{"formula": "AgNa3O2", "sg": "#72", "xc": "r2SCAN", "ε(0)": 6.9}
{"formula": "chalcopyrite As2MgSi", "xc": "r2SCAN", "C44 [GPa]": 47.81, "maximum zone-centre phonon frequency ω_max of the modelled cell [cm^-1]": 393.0, "polycrystalline Poisson's ratio ν (Hill average)": 0.289, "polycrystalline longitudinal elastic wave velocity vl [km s⁻¹]": 5.529, "vt (polycrystal) [km s⁻¹]": 3.012, "θD from the mean sound velocity [K]": 349.9}
{"formula": "SbInO3", "sg": "Pna21", "xc": "r²SCAN+D3(BJ)-ATM", "ε(0)": 23.6}
{"formula": "InSbS4", "sg": "P2/m", "case": "-0.5% uniaxial strain along [010]", "xc": "HSE06+D3", "average volume per atom [Å3/atom]": 23.3}
{"formula": "AsNaSr", "sg": "#216", "xc": "r2SCAN", "average volume per atom [Å3/atom]": 31.1, "measured": "AsNaSr (P-62m): volume = 27.04 Å³/atom (diffraction)"}
{"formula": "Co3GeRuSi3", "sg": "#146", "xc": "HSE06", "total magnetic moment per atom [μB per atom]": 0.38}
{"formula": "Ag2AuTlTiO4", "sg": "P-42m", "xc": "PBEsol", "remark": "doubtful", "orientationally averaged electronic relative permittivity εr,∞": 5.600, "polarization-averaged long-wavelength refractive index": 2.366}
{"formula": "La2MgO6Si", "sg": "#148", "xc": "r2SCAN", "orientationally averaged electronic relative permittivity εr,∞": 4.363, "polarization-averaged long-wavelength refractive index": 2.089, "signed birefringence (nε − nω)": -0.017}
{"formula": "Ba2Si6Sr", "sg": "#148", "xc": "vdW-DF-C09", "ΔHf [eV atom⁻¹]": -0.51}
{"formula": "N2Sn2Sr", "sg": "#166", "xc": "vdW-DF2", "bulk modulus K [GPa]": 30}
{"formula": "PbZn3S2Se2", "sg": "Pm", "xc": "HSE06", "average volume per atom [Å3/atom]": 24.8}
{"formula": "WC-type NNb", "case": "external pressure of 7.5 GPa", "xc": "HSE06", "near-Fermi-level density of states (DOS, window half-width ≈ 0.2 eV) [states/eV per atom]": 0.026}
{"formula": "Cd2Zn3SSe4", "sg": "R3m", "xc": "PET-OMat-S+D3(BJ) (machine-learned potential)", "modulus of rigidity (Hill average) [GPa]": 21.23, "E_VRH [GPa]": 56.79, "C11 [GPa]": 90.62, "C12 [GPa]": 42.31, "C13 [GPa]": 38.46, "C33 [GPa]": 105.1}
{"formula": "AsTiZr", "sg": "#139", "case": "external pressure of 5 GPa", "xc": "r2SCAN", "near-Fermi-level density of states (DOS, window half-width ≈ 0.2 eV) [states/eV per atom]": 0.473}
{"formula": "A-type O3Y2", "xc": "GAM", "ΔHf [eV atom⁻¹]": -3.08, "measured": "O3Y2 (Ia-3): formation enthalpy = -1908.5 kJ/mol, or -3.9561 eV/atom"}
{"formula": "CdS2SeSn2", "sg": "#156", "xc": "PBEsol", "remark": "without LO-TO splitting", "highest-frequency Γ mode without LO–TO splitting [cm^-1]": 223}
{"formula": "CGeTi2 MAX phase", "sg": "#194", "case": "+1.5% (10-10) biaxial strain", "xc": "HSE06", "average volume per atom [Å3/atom]": 13.4}
{"formula": "Cu2CdGeS2Se2", "sg": "Fmm2", "xc": "LAK", "theoretical electronic band gap [eV]": 0.75}
{"formula": "SbSnZn4", "sg": "#123", "xc": "MACE-MPA-0 (machine-learned potential)", "ΔHf [eV atom⁻¹]": 0.10}
{"formula": "As3NaZn4", "sg": "#166", "xc": "optB86b-vdW", "theoretical electronic band gap [eV]": 0.00}
{"formula": "IrO3", "sg": "#182", "xc": "PBEsol", "near-Fermi-level density of states (DOS, window half-width ≈ 0.2 eV) [states/eV per atom]": 0.634}
{"formula": "GeK3Se3", "sg": "#12", "xc": "PET-MAD-S 1.6 (machine-learned potential)", "ΔHf [eV atom⁻¹]": -1.19}
{"formula": "La2CoAg3Si4", "sg": "C222", "xc": "mBEEF", "remark": "not the ground state; doubtful: it includes the strain energy of another functional's geometry", "energy of mixing ΔE_mix (reference states: LaAg2Si2 and LaCo2Si2, both in space group I4/mmm) [meV/atom]": 23.75}
{"formula": "SeSr", "sg": "#160", "xc": "HSE06", "theoretical smallest valence-to-conduction band gap at the same k-point [eV]": 3.476, "measured": "SeSr (NaCl structure, Fm-3m): smallest direct gap = 4.47 eV (2 K, at X)"}